Computed values

When Ni3AsP in P21/c is calculated with r²SCAN, the electrons per atom (filled shells, P 3p) is 3.8 and the band centre from the Fermi level (filled shells, P 3p) is -5.75 eV.
We ran r²SCAN on Hg$_3$PF$_6$ in P$\bar{3}$1m, no. 162 and found that its nearest neighbours (P–F) is 1.62 Å and its nearest neighbours (Hg–Hg) is 2.95 Å.
We ran r²SCAN on Ba2PdZn4Ge3 in P-4m2 and found that its absorption of a small sphere in water (400 to 700 nm) is 12 μm²/μm³ and its absorption of a small sphere in water (700 to 1350 nm) is 6.2 μm²/μm³.
When LiLa$_4$Cd$_3$ in I4/mmm, no. 139 is calculated with r²SCAN, the mean Bader charge (Li) is 0.83 e, the mean Bader charge (La) is 0.94 e and the mean Bader charge (Cd) is -1.53 e.
We ran r2SCAN+rVV10 on LiTl$_2$NbS$_4$ in Fddd, no. 70 and found that its electrons per atom (filled shells, Tl 6s) is 1.9, its band centre from the valence band top (filled shells, Tl 6s) is -3.77 eV, its electrons per atom (filled shells, Tl 6p) is 0.8, its electrons per atom (filled shells, Nb 4d) is 3.9, its electrons per atom (filled shells, S 3p) is 4.6 and its band centre from the valence band top (filled shells, S 3p) is -1.62 eV.
We ran r²SCAN on MnSe in R-3m and found that its net magnetic moment is 0.00 μB per atom.
We ran r2SCAN+U on Fr$_2$Li$_2$CoO$_4$ in P$\bar{1}$, no. 2 and found that its volume is 17.5 Å³ per atom.
We ran HSE06 on FeCrV$_2$O$_8$ in C2/m, no. 12 and found that its calculated band gap is 3.02 eV.
When SmCdB5O10 in No. 14 is calculated with r²SCAN, the electron mass (at 11° from c) is 0.63 m_e, the electron mass (along b) is 0.72 m_e and the electron mass (at 11° from the normal to the bc plane) is 0.86 m_e.
We ran r2SCAN+U on Cu$_4$MgGa$_2$Al$_2$O$_4$(AsO$_4$)$_4$ in P1, no. 1 and found that its states at the Fermi level per eV per atom of its element (O 2p) is 0.090.
Experimentally, MgGeO3 (Pbca) has an optical gap of 5.68 eV (polycrystal, 295 K, diffuse reflectance). We ran HSE06 on ilmenite-type magnesium metagermanate in R$\bar{3}$, no. 148 and found that its calculated band gap is 5.94 eV.
We ran r²SCAN on Sr$_2$Ni$_4$InGe$_3$ in P$\bar{4}$m2, no. 115 and found that its permittivity at 633 nm (ε1) is -7.7 and its permittivity at 633 nm (ε2) is 12.
We ran r2SCAN+rVV10 on Cs$_2$GdTmS$_4$ in P$\bar{3}$m1, no. 164 and found that its electron mass (in the ab plane) is 0.54 m_e and its electron mass (along c) is 0.61 m_e.
We ran r²SCAN on MnAgZn$_2$ in P4/mmm, no. 123 and found that its volume is 15.0 Å³ per atom.
We ran r2SCAN+U+rVV10 on cesium chromium trichloride in C2/c, no. 15 and found that its hole mass (at 4° from a) is 13 m_e.
When PuIrSn in P$\bar{6}$2m, no. 189 is calculated with r²SCAN, the volume is 21.4 Å³ per atom.
We ran r²SCAN on Ga$_4$TiO$_8$ in C2/m, no. 12 and found that its gap slope with pressure is 26.3 meV/GPa, its calculated gap slope with log volume is -4.29 eV, its calculated least direct gap slope with log volume is -4.38 eV and its hydrostatic bulk modulus is 163 GPa.
When MgV4O4(PO4)4 in P-1 is calculated with r2SCAN+U shifted to the HSE06 gap, the calculated onset above band gap is 0.17 eV, the onset of direct absorption at 10 per μm is 3.33 eV, the direct absorption at 589 nm is 0.00 per μm and the efficiency of an ideal solar cell 0.5 μm thick by direct absorption is 9.2 %.
We ran r2SCAN+U on Mn$_2$HfWO$_8$ in Cmmm, no. 65 and found that its elastic constant (C44) is 63.6 GPa, its elastic constant (C55) is 83.0 GPa and its elastic constant (C66) is 27.4 GPa.
We ran r²SCAN on TiMnSb in P4/nmm, no. 129 and found that its nearest neighbours (Mn–Sb) is 2.77 Å and its nearest neighbours (Ti–Sb) is 2.84 Å.
When Hf$_3$Ti$_4$Bi$_2$ in C2/m, no. 12 is calculated with r²SCAN, the mean Bader basin volume (Hf) is 21.7 Å³, the mean Bader basin volume (Ti) is 15.3 Å³ and the mean Bader basin volume (Bi) is 29.5 Å³.
When PbSn$_5$Cl$_{12}$ in C2/m, no. 12 is calculated with r2SCAN+rVV10, the mean Bader basin volume (Pb) is 24.1 Å³, the mean Bader basin volume (Sn) is 22.9 Å³ and the mean Bader basin volume (Cl) is 32.1 Å³.
When Ba3Sr12La in P4/mmm is calculated with r²SCAN, the net magnetic moment is 0.00 μB per atom.
We ran r2SCAN+rVV10 on BaAgPS$_4$ in I$\bar{4}$, no. 82 and found that its density is 3.42 g/cm³.